First-principles data

DFT-PBEsol run on ordered SnSe0.5Te0.5 in P4/mmm finished: ΔH_f = -0.33 eV per atom
hybrid DFT (HSE06) run on BiLa5Se4 in I4/m finished: calculated band-gap energy = 0.00 eV
DFT (LDA) run on ZnNiAs in P4/nmm (remark: doubtful: it includes the strain energy of another functional's geometry) finished: relative energy vs. the F-43m polymorph = 11.69 meV/atom
PET-MAD-S 1.6 (machine-learned potential) run on InTlLaAsSe4 in P2/m finished: arithmetic mean of the Voigt and Reuss shear moduli = 19.95 GPa, polycrystalline Young's modulus (Hill) = 51.20 GPa, polycrystalline Poisson's ratio ν (Hill average) = 0.283, polycrystalline P-wave velocity = 3.286 km s⁻¹, transverse elastic wave velocity in the polycrystal = 1.808 km s⁻¹, Debye characteristic temperature from elastic data = 195.6 K
DFT (r2SCAN) run on SnAl2GaIrSc3Ge in Ima2 finished: ΔH_f = -0.85 eV per atom
PET-MAD-S 1.6 (machine-learned potential) run on Zr4N3 in Cmmm finished: cell volume per atom = 14.0 Å^3/atom
DFT-PBEsol run on Ga4InN2As3 in R3m finished: cell parameter a = 3.725 Å, cell parameter along the c axis = 46.99 Å, density = 5.702 g/cc, average distance from each atom to its closest neighbor = 2.214 Å, shortest Ga–neighbor distance in the first coordination shell = 1.930 Å, largest Ga–ligand distance in the first coordination shell = 2.465 Å
DFT (r2SCAN) run on Tl2BeGeTe4 in Fmm2 finished: configurational energy relative to the ordered I-42m structure containing 100% unlike pairs = 19.79 meV/atom
AM05 run on VKCs2Br6 in Fm-3m (remark: doubtful: it includes the strain energy of another functional's geometry) finished: ΔH_f = -1.64 eV per atom
SevenNet-0 (machine-learned potential) run on AlYCO in R-3m finished: cell volume per atom = 13.5 Å^3/atom
MACE-MPA-0+D3(BJ) (machine-learned potential) run on NbSBr2 in C2 finished: lowest optical-branch frequency at the BZ center (negative for an imaginary mode) = 68.74 cm⁻¹
hybrid DFT (HSE06) run on TlLiKP in R3m finished: cell volume per atom = 26.9 Å^3/atom
optB88-vdW run on K2TeCl4Br2 in I4/mmm finished: ΔH_f = -1.41 eV per atom
BLYP run on Al2CuCoRu2Ti2 in P-4m2, P-4m2 ordering, 67% unlike pairs finished: electronic DOS in a window of about ±0.4 eV centered on the Fermi energy = 0.425 states/eV per atom
DFT (LDA) run on Hf2Mn2CSi2 in I4/mmm finished: total magnetic moment per atom = 0.22 μ_B/atom
DFT-PBEsol run on Ti3Cu4 in I4/mmm, -1.6% uniaxial strain along [001] finished: electronic DOS in a window of about ±0.2 eV centered on the Fermi energy = 0.554 states/eV per atom, spin polarisation of the electronic states near the Fermi level = 3.58 %, largest local magnetic moment (spin contribution) = 0.236 μB, ΔE vs. the undeformed cell = 1.792 meV/atom, uniaxial normal stress (compression negative) = -2.577 GPa [experiment: unstrained Ti3Cu4 (I4/mmm): ordered moment 0.17 μB (single crystal, for Ti, 5 K, single-crystal neutron diffraction)]
WC run on TiVCrN3 in P3m1 finished: total magnetic moment per atom = 0.37 μ_B/atom
GW (G₀W₀@r2SCAN) run on C10H10Br6IN2P in C2/m, at 1 GPa finished: calculated minimum direct band gap = 2.726 eV
r2SCAN+D3(BJ) run on C8H22N2O20 in P-1, at 4.5 GPa (remark: doubtful) finished: directional harmonic mean hole mass ⟨1/m_h*⟩⁻¹ = 2.338 m_0
DFT (r2SCAN) run on Cd2HgS3 in P3m1 finished: cell volume per atom = 25.7 Å^3/atom
BEEF-vdW run on ordered Mg0.375Hg0.125Zn0.5Se in P3m1, (0001) biaxial strain, ε = -2% finished: ΔE vs. the undeformed cell = 6.213 meV/atom, average in-plane stress (tensile positive) = -1.915 GPa
DFT (r2SCAN) run on VTi5C6 in C2/m finished: density = 5.048 g/cc, average distance from each atom to its closest neighbor = 2.132 Å, cell parameter a = 5.264 Å, b-axis length = 9.120 Å, cell parameter along the c axis = 5.266 Å, cell angle beta (conventional cell) = 109.5 °
HSE06+D3(BJ) run on YHCl2 in P63/mmc, [1-100] axis strained uniaxially by +0.5% finished: calculated band-gap energy = 5.32 eV
hybrid DFT (HSE06) run on PdTa in Pm-3m (remark: without LO-TO splitting) finished: highest optical phonon frequency at Γ = 88 cm⁻¹
DFT-PBEsol run on CoPt3 in Pm-3m, -0.75% uniaxial strain along [110] (remark: doubtful) finished: total magnetic moment per atom = 0.70 μ_B/atom [experiment: unstrained Co0.25Pt0.75 (Pm-3m): saturation moment per atom 0.7 μB]
DFT-PBEsol run on Ba2IrO6 in Fm-3m finished: ΔH_f = -1.69 eV per atom
DFT-PBEsol run on FeMo2Te4 in P-1 finished: lowest optical-branch frequency at the BZ center (negative for an imaginary mode) = 69.80 cm⁻¹
hybrid DFT (HSE06) run on W3Ti2Ta3 in Immm, [001] axis strained uniaxially by -0.8% finished: electronic DOS in a window of about ±0.2 eV centered on the Fermi energy = 0.718 states/eV per atom, ΔE vs. the undeformed cell = 0.788 meV/atom, uniaxial normal stress (compression negative) = -1.522 GPa
rVV10 run on NO2 (nitrogen(IV) oxide) in P-1 finished: calculated band-gap energy = 2.27 eV
DFT-PBEsol run on Fe4MnTi in F-43m, +1.12% shear, axes [001] and [110] finished: total magnetic moment per atom = 1.60 μ_B/atom
DFT-PBEsol run on PdMoNb6 in I4/mmm, (110) biaxial strain, ε = -1.5% finished: calculated band-gap energy = 0.00 eV
hybrid DFT (HSE06) run on Hf4MoIr3 in I4/mmm finished: ΔH_f = -0.92 eV per atom